Computed values

Formula; Symmetry; System; experiment; Functional; Remark; Result
NbVO₄; No. 65; -; -; LAK; -; largest spin moment on one atom 1.805 μB
PtCa₄O₆; No. 167; -; -; DFT (PBEsol); -; formation energy -2.46 eV/atom
ZnO; F-43m; -; ZnO (wurtzite, P63mc): bulk modulus 142.4 GPa; PET-OMAD-S+D3(BJ) (machine-learned potential); -; bulk modulus 149 GPa
CoMnV2O7; C2; +3% uniaxial strain along [010]; -; MACE-MPA-0 (machine-learned potential); -; volume 13.1 Å³/atom
orthorhombic strontium hydride; -; -3.6% equibiaxial strain in (001), other strain components zero; -; WC; -; calculated smallest direct gap 3.677 eV
Zr₂SrPbO₆; No. 99; -; -; r2SCAN meta-GGA; doubtful: it includes the strain energy of another functional's geometry; formation energy -3.11 eV/atom
ReSSe; R3m; -; -; r2SCAN+rVV10; -; "density of states within about 0.2 eV of the Fermi level 0.665 states/eV per atom; mean Fermi velocity 3.669 10⁵ m/s"
InAlC₃N₆; No. 161; -; -; DFT (PBEsol); -; electron effective mass 0.94 m_e
ScPb2SbO6; Fm-3m; -1% biaxial strain in the (111) plane; -; SevenNet-l3i5 (machine-learned potential); doubtful: the cells may differ in a second way, such as a distortion that only some of them made, so their differences needn't come from the stated change; "energy relative to the unstrained cell 1.738 meV/atom; mean in-plane stress, positive in tension -2.530 GPa"
TiVO4; Cm; -; -; DFT (PBE); -; largest spin moment on one atom 0.719 μB
zinc-blende beryllium selenide; -; -; -; revPBE+D3(BJ); -; volume 16.4 Å³/atom
AlGaN₂; No. 156; -; -; DFT (PBEsol); -; hole mass (harmonic mean over directions) 0.681 m_e
TiSiO4; C2; +1% biaxial strain in the (001) plane; -; MACE-MPA-0 (machine-learned potential); -; volume 20.0 Å³/atom
wurtzite zinc(II) sulfide; No. 186; starting from the wurtzite structure; band gap 3.91 eV (2H, 2 K, gap at Gamma); HSE06@PBE; -; calculated band gap 3.21 eV
Ag₂CO₃ (silver(I) carbonate); No. 12; -; -; DFT (PBE); -; hole mass (harmonic mean over directions) 1.385 m_e
Cd5S4Se; Cm; -; -; AM05; -; calculated band gap 1.06 eV
Sn₂Co₂MgS₂; No. 12; -4.5% equibiaxial strain in (001), other strain components zero; -; DFT (PBE); -; "mean distance to the nearest neighbour 2.382 Å; shortest distance from Sn to its first shell of neighbours 2.625 Å; longest distance from Sn to its first shell of neighbours 2.969 Å"
WSTe; No. 187; +2% uniaxial deformation along [11̄00]; -; PET-OMat-S+D3(BJ) (machine-learned potential); -; "energy relative to the unstrained cell 4.380 meV/atom; uniaxial stress, positive in tension 3.304 GPa"
NbTaP₂O₁₀; No. 6; -; -; PET-OMAD-S (machine-learned potential); -; lowest optical phonon at the zone centre (negative if imaginary) -466.3 cm⁻¹
PbSnBa₂O₆; No. 123; at a pressure of 10 GPa; -; PBE+D3; -; volume 14.4 Å³/atom
Ni₂SeTe; No. 164; -; -; PW91; -; volume 17.1 Å³/atom
TiS (titanium(II) sulfide); No. 166; -; -; DFT (PBE); -; density of states within about 0.2 eV of the Fermi level 0.820 states/eV per atom
Pt₂Co₄PdCu; No. 10; -; -; DFT (PBEsol); -; volume 12.5 Å³/atom
Ti3MoSi4; Pm; -; -; DFT (PBE); -; "shortest distance from Mo to its first shell of neighbours 2.541 Å; longest distance from Mo to its first shell of neighbours 2.709 Å"
Ge₂ZnO₃; No. 99; -; -; rev-vdW-DF2; -; "density 4.789 g/cm³; mean distance to the nearest neighbour 2.041 Å; lattice constant a 3.730 Å; lattice constant c 12.89 Å; mean distance from the Ge site to its 4 nearest neighbours 2.108 Å"
V2CSi; R-3m; +2.25% biaxial strain in the (0001) plane; -; DFT (PBEsol); -; calculated band gap 0.00 eV
TaMnCuO₄; No. 95; -; -; r2SCAN meta-GGA; -; calculated gap between filled and empty bands at the mesh's k-points, which can be wider than the band gap (0 if under 0.1 eV) 1.57 eV
Lu4Ti3O12; R-3; at 8 GPa; -; rev-vdW-DF2; -; volume 10.6 Å³/atom
AlSn₂; No. 139; lattice fixed to that of In₂Al; -; optB88-vdW; doubtful: the k-mesh, or the interpolation on it, may be too coarse; "density of states within about 0.2 eV of the Fermi level 0.562 states/eV per atom; mean Fermi velocity 10.97 10⁵ m/s"
MgGeO3; R32; -; MgGeO3 (Pbca): static permittivity 6.8 (polycrystal, microwave dielectric measurement); DFT (PBE); -; static dielectric constant 12.2
Cu₄EuP₂; No. 136; -; -; PBE+U; -; magnetic moment 0.99 μB/atom
Ga2PAs; P3m1; -; -; GFN1-xTB (tight binding); -; "elastic constant C44 27.88 GPa; Poisson's ratio (Hill average) 0.271; Vickers hardness (empirical estimate) 5.155 GPa; longitudinal speed of sound in a polycrystal 4.974 km/s; transverse speed of sound in a polycrystal 2.788 km/s; elastic Debye temperature 323.9 K"